DFT results

At the PBEsol level, orthorhombic WMo<sub>2</sub>Si<sub>6</sub> in C222 (+0.75% isotropic strain within the (010) plane) shows a volume of 13 Å3/atom. At the PET-OMAD-S (machine-learned potential) level, rhombohedral HfTi in R-3m shows a volume of 19 Å3/atom. At the PET-MAD-S 1.6 (machine-learned potential) level, orthorhombic TaHf<sub>2</sub>C<sub>3</sub> in Immm shows a volume of 12 Å3/atom. According to PW91, L10 PdZn in P4/mmm (under uniaxial strain of +2% in the [100] direction) has a volume of 14 Å3/atom. Measurements on unstrained PdZn (P4/mmm) find a volume of 14.06 Å³/atom (diffraction). According to PET-OMAD-S (machine-learned potential), ReO3-type WO<sub>3</sub> has a volume of 14 Å3/atom. Measurements on WO3 (P21/c) find a volume of 13.24 Å³/atom (diffraction). At the r2SCAN level, monoclinic Ta<sub>8</sub>CN<sub>7</sub> in Pm (under uniaxial strain of +3% in the [100] direction) shows a volume of 13 Å3/atom. At the rigid-ion Morse (force field) level, Ba3Sn2O7 in I4/mmm shows a volume of 15 Å3/atom. At the PBEsol level, orthorhombic HfNbTi<sub>2</sub>O<sub>8</sub> in Pmmm shows a volume of 11 Å3/atom.